{"compound": "Ti3SnO8", "space_group": "Immm", "method": "DD-RSH-CAM", "calculated smallest direct gap [eV]": 4.344}
{"compound": "Fe3RhPt2", "space_group": "P3m1", "system": "on the lattice of Ru3RhPt2", "method": "rMS-RPBEl", "density of states within about 0.2 eV of the Fermi level [states/eV per atom]": 1.145, "spin polarisation near the Fermi level [%]": -25.73, "largest spin moment on one atom [μB]": 3.008}
{"compound": "PuSi", "space_group": "Pnma", "measured": "volume = 21.85 Å³/atom (diffraction)", "method": "r²SCAN", "volume [Å³/atom]": 22.1}
{"compound": "CsPbBr3", "space_group": "P4/mbm", "system": "-2% uniaxial strain along [001]", "measured": "unstrained CsPbBr3 (Pnma): volume = 39.83 Å³/atom (diffraction)", "method": "HSE", "volume [Å³/atom]": 41.0}
{"compound": "Ti2Ni", "space_group": "I4/mcm", "measured": "Ti2Ni (Fd-3m): volume = 14.94 Å³/atom (diffraction)", "method": "r²SCAN", "volume [Å³/atom]": 14.7}
{"compound": "NaLaTa2O6", "space_group": "Fm-3m", "method": "MACE-MPA-0 (machine-learned potential)", "volume [Å³/atom]": 13.0}
{"compound": "TaRe2S4Se2", "space_group": "P3m1", "method": "vdW-DF3-opt2", "density of states within about 0.2 eV of the Fermi level [states/eV per atom]": 0.735}
{"compound": "GeTe2", "space_group": "P6_3mc", "method": "SevenNet-l3i5 (machine-learned potential)", "remark": "doubtful: it includes the strain energy of another functional's geometry", "energy of formation [eV/atom]": 0.04}